DFT results

At the MACE-MPA-0 (machine-learned potential) level, PtIr2Cu3 [P-6m2] (remark: without LO-TO splitting) shows a highest-frequency Γ mode without LO–TO splitting of 213 1/cm.
At the DFT-PBEsol level, Ni8Sn [I4/mmm] (remark: without LO-TO splitting) shows a highest-frequency Γ mode without LO–TO splitting of 281 1/cm.
At the PET-MAD-S 1.6 (machine-learned potential) level, In2Ga2PAs3 [P3m1] (under 4 GPa) (remark: without LO-TO splitting) shows a highest-frequency Γ mode without LO–TO splitting of 346 1/cm.
According to DFT-PBEsol, NaGeAs [P6_3mc] (remark: without LO-TO splitting) has a highest-frequency Γ mode without LO–TO splitting of 270 1/cm.
At the DFT-r2SCAN level, RbSnP [R3m] (remark: without LO-TO splitting) shows a highest-frequency Γ mode without LO–TO splitting of 302 1/cm.
According to DFT-PBEsol, orthorhombic LaTaO4 (uniaxially strained by +2% along [010]) (remark: without LO-TO splitting) has a highest-frequency Γ mode without LO–TO splitting of 820 1/cm. Measurements on unstrained LaTaO4 (P21/c) find a highest zone-centre phonon of 832 cm⁻¹ (polycrystal, 97.5% dense, infrared reflectivity fit).
At the DFT-PBEsol level, Na2ScInCl6 [R3] (in the unit cell of Na2ScInBr6) (remark: without LO-TO splitting) shows a highest-frequency Γ mode without LO–TO splitting of 261 1/cm.
At the DFT (LDA) level, HfRu2As2 [I4/mmm] (remark: without LO-TO splitting) shows a highest-frequency Γ mode without LO–TO splitting of 356 1/cm.
At the DFT-r2SCAN level, SrCaPt2Ga [Imm2] (-1% biaxial strain in the (010) plane) (remark: without LO-TO splitting) shows a highest-frequency Γ mode without LO–TO splitting of 219 1/cm.
At the MACE-MPA-0 (machine-learned potential) level, RhCo2Sn [P4/mmm] (remark: without LO-TO splitting) shows a highest-frequency Γ mode without LO–TO splitting of 209 1/cm.
According to N12, SrMg2H6 [P4/mmm] (under 12 GPa) (remark: without LO-TO splitting) has a highest-frequency Γ mode without LO–TO splitting of 2302 1/cm.
According to SevenNet-0 (machine-learned potential), Sr2AlO4 [I4/mmm] (remark: without LO-TO splitting) has a highest-frequency Γ mode without LO–TO splitting of 574 1/cm.
According to rev-vdW-DF2, TaWCSe2 [P3m1] (remark: without LO-TO splitting) has a highest-frequency Γ mode without LO–TO splitting of 636 1/cm.
At the rVV10 level, Ga4TeSeS2 [Cm] (remark: without LO-TO splitting) shows a highest-frequency Γ mode without LO–TO splitting of 314 1/cm.
At the PET-OMAD-S (machine-learned potential) level, LaAlO3 [P2_1/m] (remark: doubtful: it relaxed to a cell whose proportions differ from the given one's by over 8%; without LO-TO splitting) shows a highest-frequency Γ mode without LO–TO splitting of 699 1/cm.
According to DFT-PBEsol, Pb3S2Se [Cmcm] (remark: without LO-TO splitting) has a highest-frequency Γ mode without LO–TO splitting of 194 1/cm.